Q: What does PBE+U give for FeRbSi3O8 in C2?
A: The lattice constant a is 9.083 Å, the lattice constant b is 13.70 Å, the lattice constant c is 7.313 Å and the β of the conventional cell is 115.3 °.

Task: estimate the DFT-PBEsol result for α-germanium(II) telluride (+2.4% [0001] uniaxial strain).
Answer: lattice constant a 4.143 Å, lattice constant c 10.74 Å, density 6.250 g/cm³, mean distance to the nearest neighbour 2.821 Å, shortest distance from Ge to its first shell of neighbours 2.821 Å and longest distance from Ge to its first shell of neighbours 3.172 Å
In experiments on unstrained GeTe (R3m), a = 4.16, c = 10.677 Å (powder XRD). In experiments on unstrained GeTe (rhombohedral, low-temperature, R3m), the density is 6.29 g/cm³ (x-ray density).

Task: estimate the DFT-PBE result for Cd4SSeTe2 in Pm (at a pressure of 0.5 GPa).
Answer: lattice constant a 7.292 Å, lattice constant b 4.451 Å, lattice constant c 7.710 Å, density 5.414 g/cm³ and mean distance to the nearest neighbour 2.658 Å

Task: estimate the DFT-r2SCAN result for Ag6AuPd in P4/mmm (biaxial ε_∥ = -1.6%, (001) plane).
Answer: lattice constant a 4.016 Å, lattice constant c 8.341 Å, density 11.73 g/cm³, mean distance to the nearest neighbour 2.840 Å, shortest distance from Pd to its first shell of neighbours 2.840 Å and longest distance from Pd to its first shell of neighbours 2.871 Å

Task: estimate the DFT-PBEsol result for PdCo3 in P-3m1 (-1.5% [0001] uniaxial strain).
Answer: lattice constant a 2.570 Å, lattice constant c 32.19 Å, density 10.22 g/cm³, mean distance to the nearest neighbour 2.467 Å, shortest distance from Co to its first shell of neighbours 2.395 Å and longest distance from Co to its first shell of neighbours 2.595 Å

Task: estimate the DFT-PBE result for ditantalum pentoxide in Pmmn (biaxial ε_∥ = -1%, (001) plane).
Answer: lattice constant a 3.832 Å, lattice constant b 12.99 Å, lattice constant c 3.922 Å, density 7.515 g/cm³, mean distance to the nearest neighbour 1.905 Å and shortest distance from O to its first shell of neighbours 1.865 Å
In experiments on unstrained Ta2O5 (phase not stated), the density is 8.2 g/cm³ (given as specific gravity).

Q: What does DFT-r2SCAN give for Ni3CoSi2 in Pmc2_1?
A: The lattice constant a is 3.648 Å, the lattice constant b is 7.003 Å, the lattice constant c is 4.969 Å, the density is 7.618 g/cm³, the mean distance to the nearest neighbour is 2.285 Å and the shortest distance from Co to its first shell of neighbours is 2.303 Å.

Task: estimate the DFT-PBE result for NbZrSr2O6 in P4/mmm (at a pressure of 4.5 GPa).
Answer: lattice constant a 4.081 Å, lattice constant c 8.168 Å, density 5.559 g/cm³, mean distance to the nearest neighbour 2.195 Å, shortest distance from Sr to its first shell of neighbours 2.872 Å and longest distance from Sr to its first shell of neighbours 2.901 Å

Task: estimate the DFT-PBE result for AlAgCoAs in Pm.
Answer: lattice constant a 6.628 Å, lattice constant b 2.990 Å, lattice constant c 6.642 Å, density 7.137 g/cm³, mean distance to the nearest neighbour 2.448 Å and β of the conventional cell 108.2 °

Task: estimate the DFT-PBE result for TiHfCN in R3m (+3.6% uniaxial strain along [0001]).
Answer: lattice constant a 3.132 Å, lattice constant c 15.95 Å, density 9.279 g/cm³, mean distance to the nearest neighbour 2.223 Å, shortest distance from Ti to its first shell of neighbours 2.187 Å and longest distance from Ti to its first shell of neighbours 2.242 Å

Task: estimate the rev-vdW-DF2 result for WPdS3Se in P3m1 (at a pressure of 1.5 GPa).
Answer: lattice constant a 3.367 Å, lattice constant c 11.25 Å, density 6.999 g/cm³, mean distance to the nearest neighbour 2.427 Å, shortest distance from W to its first shell of neighbours 2.444 Å and longest distance from W to its first shell of neighbours 2.447 Å

Q: What does rev-vdW-DF2 give for Ge2SbAsTe5 in P3m1 (biaxial ε_∥ = -0.75%, (0001) plane)?
A: The lattice constant a is 4.181 Å, the lattice constant c is 17.03 Å, the density is 6.314 g/cm³, the mean distance to the nearest neighbour is 2.949 Å, the shortest distance from As to its first shell of neighbours is 2.860 Å and the longest distance from As to its first shell of neighbours is 3.039 Å.